DFT results

Si3C in R3m, -2% uniaxial strain along [0001] by PBEsol → c-axis lattice parameter 17.69 Å
Mo3VS8 in Pmm2 by GFN1-xTB (tight binding) (remark: doubtful: it relaxed to a cell whose proportions differ from the given one's by over 8%) → density of states within about 0.4 eV of the Fermi energy 0.465 states/eV per atom, G_Hill 19.50 GPa, polycrystalline Young's modulus (Hill) 51.55 GPa
SnGe2SeTe2 in P3m1, +1.5% biaxial strain in the (0001) plane by HSE06@PBE → calculated energy band gap 0.47 eV
In3As2Sb in P1, triclinic by PET-OMat-S+D3(BJ) (machine-learned potential) → bulk elastic modulus 49 GPa
CaLa2TiO6 in P21/c, +0.75% uniaxial strain along [010] by PBEsol → volume per atom 13.4 Å³/atom
cubic perovskite LaAlO3, biaxially strained by -1.5% in the (001) plane by GW (G0W0 from PBE) → calculated minimum vertical band gap 4.758 eV [experiment: unstrained LaAlO3 (R-3c): band gap = 5.6 eV (single crystal, optical measurement)]
Ge3Si3N8 in Pm, +1% uniaxial strain along [001] by rev-vdW-DF2 → calculated energy band gap 3.10 eV
HfMoSe2Te2, sheet by AM05 → density of states within about 0.2 eV of the Fermi energy 0.601 states/eV per atom, highest spin magnetic moment among all atomic sites 0.001 Bohr magnetons
ScIn3 in Pm-3m, on the lattice of LaIn3 by PBEsol → average nearest-neighbor distance ⟨dNN⟩ 3.327 Å, Sc-site bond length averaged over the 12 nearest neighbours 3.327 Å
GaScB2N4 in Cm, monoclinic by LDA (remark: doubtful: it includes the strain energy of another functional's geometry) → formation enthalpy -0.92 eV per atom
HfSnO4 in Pmma, -3% biaxial strain in the (100) plane by r²SCAN+D3(BJ)-ATM → direction-averaged hole mass mh (harmonic mean) 3.718 m0, ΔE vs. the undeformed cell 27.32 meV/atom, average in-plane stress (tensile positive) -7.472 GPa
Ge, two-dimensional crystal by PBE+D3(BJ) → density of states within about 0.2 eV of the Fermi energy 0.173 states/eV per atom
BaSrZr2O6 in P4/mmm, tetragonal by PBE → volume per atom 14.9 Å³/atom
ScGaN2 in R-3m, rhombohedral, biaxially strained by +1% in the (0001) plane by PBEsol (remark: without LO-TO splitting) → highest-frequency Γ mode without LO–TO splitting 626 1/cm
Pt4S3Se4Te in Pm, monoclinic by rev-vdW-DF2 → formation enthalpy -0.19 eV per atom
BaAlSiH in P3m1, +1% biaxial strain in the (0001) plane, other dimensions held by PBE → average nearest-neighbor distance ⟨dNN⟩ 2.164 Å, minimum first-shell distance around Si 2.558 Å, longest Si–X distance (X = first-shell neighbor) 2.558 Å
SeMoO6 in P4/mmm, tetragonal, at 7.5 gigapascals by SevenNet-l3i5 (machine-learned potential) → volume per atom 12.8 Å³/atom
Hf2V2CN3 in C2/m, +2% biaxial strain in the (100) plane by r2SCAN → calculated energy band gap 0.00 eV
RuIr2Co in C2/m by MACE-MPA-0 (machine-learned potential) → lowest zone-center optical phonon frequency (negative if imaginary) 106.2 1/cm
Ga2SbAs in P3m1, P3m1 order with 38% unlike pairs by PET-OMat-S+D3(BJ) (machine-learned potential) → volume per atom 25.9 Å³/atom
LiCuAl2 in Fm-3m by LDA (remark: without LO-TO splitting) → highest-frequency Γ mode without LO–TO splitting 446 1/cm
Ba2TiSnO6 in Pmm2, orthorhombic, at 12 gigapascals by PBE → me* 1.07 m0
Sc2AlSb3 in P-6m2, hexagonal by PET-OMat-S (machine-learned potential) → volume per atom 25.5 Å³/atom
GeSb2S2Te2, two-dimensional crystal, in-plane εxx = εyy = +0.8% by rVV10 (remark: doubtful) → electron affinity 5.66 eV
Ir3In in Pm-3m by AM05 → density of states within about 0.2 eV of the Fermi energy 1.020 states/eV per atom, G_Hill 98.56 GPa, polycrystalline Young's modulus (Hill) 264.9 GPa, stiffness matrix element C11 356.1 GPa, stiffness matrix element C12 245.8 GPa, stiffness matrix element C44 145.3 GPa
Ga3P2Sb in P3m1, trigonal by PBEsol → density 4.780 g/cm3, average nearest-neighbor distance ⟨dNN⟩ 2.415 Å, unit-cell edge length a 3.991 Å, c-axis lattice parameter 19.79 Å, P-site bond length averaged over the 4 nearest neighbours 2.404 Å
antiperovskite Co4N, +1.6% [111] uniaxial strain by PBEsol → net magnetic moment μ 1.23 μB per atom
CrMo5N6 in P-3m1, trigonal by PET-OMat-S (machine-learned potential) → volume per atom 9.8 Å³/atom
Ti6NbN7 in R-3m by PBE → bulk elastic modulus 281 GPa
SnGeSeTe in Pmn2_1, orthorhombic, uniaxial ε_[100] = +1.5%, ε⊥ = 0 by rev-vdW-DF2 → average nearest-neighbor distance ⟨dNN⟩ 2.777 Å, minimum first-shell distance around Sn 2.975 Å, longest Sn–X distance (X = first-shell neighbor) 3.511 Å
Sr2BiTaO6 in R-3 by PBEsol → calculated energy band gap 2.33 eV
CrNbS4 in Cmmm, orthorhombic, +1% [001] uniaxial strain by PBEsol → density of states within about 0.2 eV of the Fermi energy 0.497 states/eV per atom, spin polarization P close to the Fermi level 25.42 %, highest spin magnetic moment among all atomic sites 2.166 Bohr magnetons, ΔE vs. the undeformed cell 0.557 meV/atom, σ_uniaxial (tensile > 0) 1.148 GPa